CaH4CdO4, neutral missing H atom (v_H) (site 1 of 2) in a sheet, 20 atoms per supercell by RPBE (remark: doubtful) -> VBM depth below vacuum 4.9 eV
Al2PAs [P3m1], (11-20) surface, 5.9 Å film by LDA -> VBM depth below vacuum 5.7 eV
Cs3KCl4 [Im-3m] by GGA-PBE -> isotropic shear modulus μ (Hill approximation) 7.91 GPa, Young's modulus (Voigt–Reuss–Hill average) 20.25 GPa, maximum phonon frequency at Γ (simulation cell) 118.3 cm-1, Poisson's ratio νH in the Hill approximation 0.281, aggregate compressional wave velocity VP 2.761 km/s, speed of sound (shear waves, polycrystal) 1.525 km/s
InGaP2 [Pmn21] by GGA-PBEsol -> V/N 23 Å³ per atom
Nb4SeSTe6, 2D slab by LDA -> N(E) within ~0.4 eV of EF 0.738 states/eV per atom
In2SeS [R3m, rhombohedral], 2D slab, 2-layer-thick film by PBE+D3(BJ) (remark: doubtful) -> electron affinity 4.5 eV
Ba2Sn [Pnma], (010) surface, 8.3 Å film by WC (remark: doubtful: it includes the strain energy of another functional's geometry) -> γ_surf 0.5 J m⁻²
zinc-blende CuCl by PET-OMAD-S+D3(BJ) (machine-learned potential) -> V/N 18 Å³ per atom [lab value: volume 19.90 Å³/atom (diffraction)]
MoNbAs2 [P-3m1], (10-10) surface, 5.8 Å film by GGA-PBE -> N(E) within ~0.2 eV of EF 0.951 states/eV per atom
intermetallic Co2GaAl2 [P3m1, trigonal], (11-20)-oriented surface, d_slab = 6.0 Å by GGA-PBE (remark: doubtful: it includes the strain energy of another functional's geometry) -> γ_surf 1.8 J m⁻²
HfSSe [P3m1], sheet, 1 layer by LDA (remark: doubtful) -> electron affinity 5.2 eV
InGaS2 (indium gallium sulfide) [P3m1, trigonal] by PBE+D2 -> calculated lowest direct band-gap energy E_dir 0.949 eV